DFT results

According to PET-MAD-S 1.6 (machine-learned potential), Pb5SiC4 in Cm (remark: without LO-TO splitting) has a highest phonon wavenumber at q = 0 (without LO–TO splitting) of 1826 cm⁻¹. At the N12 level, UIrAl intermetallic in No. 189 shows a magnetization M of 0.6 Bohr magnetons per atom. In experiments on it, the net moment is 0.32 μB/atom (at a low temperature, by magnetisation measurements, on a single crystal). At the LDA level, BiSb₃P₄S₄ in No. 1 shows a volume per atom of 24 Å3/atom. At the GGA-PBEsol level, Bi₂Ba₅OTe in No. 123 shows a computed Eg^dir of 0.369 eV. According to PET-OMAD-S (machine-learned potential), cubic strontium disilicide has a minimum optical phonon frequency ω_min at the Γ point (imaginary modes negative) of 63.04 cm⁻¹. According to r²SCAN, Ta7Ni in I4/mmm has a lattice constant a of 4.561 angstrom, a lattice parameter c of 13.21 angstrom, a D_calc of 16.02 g cm⁻³ and an average nearest-neighbor distance of 2.795 angstrom. At the HSE06+D3 level, the gallium aluminum sulfide GaAlS₃ in No. 36 (-2.25% biaxial strain in the (010) plane) shows a distance from Al to its farthest first-shell neighbor of 2.465 angstrom and a strain component in the direction normal to (010) of 1.460 %. At the GGA-PBEsol level, Ca₂MgPd₄Ga₃ intermetallic in No. 115 shows a minimum optical phonon frequency ω_min at the Γ point (imaginary modes negative) of 55.56 cm⁻¹.